First-principles data

Ba3NP (Pm-3m), using the Sr3NP cell parameters by GGA-PBE (remark: doubtful) => DOS near EF (about ±0.2 eV) 0.293 states/eV per atom
Sn2GeSe6, sheet, +3% biaxial strain in its plane by GGA-PBEsol => CBM effective mass 0.30 mₑ
Sc3RuC4 (Immm) by GGA-PBE => average volume per atom 11.6 Å³/atom [measured: volume = 11.51 Å³/atom (293 K, diffraction)]
Sn2Ge2SeTe3, two-dimensional (2D) nanosheet by r²SCAN+rVV10 (remark: doubtful) => ionization potential 3.96 eV
BaCu2PBr (I4mm), +3% (001) biaxial strain, out-of-plane dimension fixed by GGA-PBE => computed direct band gap 1.036 eV
ZrTi2Nb2N5 (R3m), uniaxial strain ∥ [0001]: -2.4% by LAK (remark: doubtful: the k-mesh, or the interpolation on it, may be too coarse) => DOS near EF (about ±0.2 eV) 0.425 states/eV per atom
PbSrTi2O6 (I-42m) by GGA-PBE (remark: doubtful) => CBM effective mass 0.66 mₑ
NaLiMn4S8 (F-43m), at 10 GPa by MACE-MPA-0 (machine-learned potential) => average volume per atom 16.2 Å³/atom